Compound  Space group  Case  experiment  Functional  Result
Mg2CrTaN4  P2/m  -0.75% uniaxial strain along [100]  -  r²SCAN  largest local magnetic moment (spin contribution) 2.716 μB; elastic strain energy 0.824 meV per atom; σ_uniaxial (tensile > 0) -3.287 GPa
MnFe2Pd2Ni7  Pmm2  +1.5% biaxial strain in the (001) plane  -  GGA-PBEsol  maximum first-shell bond length around palladium 2.584 Å; strain along the (001) plane normal -1.764 %
monoclinic C7H8Se  P2_1  -  -  rVV10  calculated electronic band gap 2.92 eV
tetragonal Ir1 Mg2 Pt9  P4/mmm  -  -  HISS  calculated electronic band gap 0.00 eV
rhombohedral C1 Ge5 Pb1 Si4 Sn1  R3  +2.4% biaxial (0001) strain at constant perpendicular cell length  -  PET-MAD-S 1.6 (machine-learned potential)  elastic strain energy 12.46 meV per atom; mean in-plane stress σ_∥ (positive = tensile) 3.677 GPa
InB3NP3  Pm  at 3 GPa  -  SOGGA  density of electronic states g(E) within roughly 0.2 eV on either side of the Fermi level 0.194 states/eV per atom
wurtzite CuH  -  +1.2% isotropic strain within the (0001) plane  -  TPSS  calculated electronic band gap 0.73 eV
orthorhombic Co4 Ge4 Nb3  Immm  -  -  SevenNet-l3i5 (machine-learned potential)  polycrystalline shear modulus in the Voigt-Reuss-Hill approximation 61.45 GPa; Young's modulus (Voigt–Reuss–Hill average) 166.9 GPa; Poisson's ratio ν_H in the Hill approximation 0.358; longitudinal sound velocity v_l (polycrystalline) 5.675 km s⁻¹; shear sound speed (polycrystalline) 2.671 km s⁻¹; θ_D from the mean sound velocity 370.4 K
orthorhombic Br  Cmce  -  volume = 32.25 Å³/atom (80 K, diffraction)  PET-OMAD-S+D3(BJ) (machine-learned potential)  atomic volume 27.6 Å³ per atom
orthorhombic Ag1 Cu3  Pmmn  -  -  r²SCAN  atomic volume 13.0 Å³ per atom
pyrite-type SiO2  Pa-3  -  SiO2 (P3121): volume = 12.58 Å³/atom (diffraction)  r²SCAN  atomic volume 7.3 Å³ per atom
hexagonal Bi1 Cu1 Eu1  P6_3/mmc  -  band gap = 0 eV (hexagonal ZrBeSi-type, metallic, no gap)  HSE  calculated electronic band gap 0.00 eV
orthorhombic Ni5 Zn1  Cmmm  +1.5% [100] uniaxial strain  -  GGA-PBEsol  unit-cell edge length a 3.555 Å; b 10.43 Å; lattice parameter c 3.477 Å; crystal density 9.246 g/cm^3; nearest-neighbor distance averaged over all atoms 2.440 Å; shortest Ni nearest-neighbour distance 2.422 Å
tetragonal Ag1 Li1 O4 Sr2  P4/mmm  -  -  vdW-DF2  compression modulus 82 GPa
monoclinic Al3 Si2 Y2  C2/m  -3.6% isotropic strain within the (100) plane  unstrained Al3 Si2 Y2 (C2/m): volume = 19.11 Å³/atom (293 K, diffraction)  r²SCAN  atomic volume 18.0 Å³ per atom
monoclinic Ga1 In3 P3 Sb1  Cm  -  -  GGA-PBEsol  formation energy -0.14 eV per atom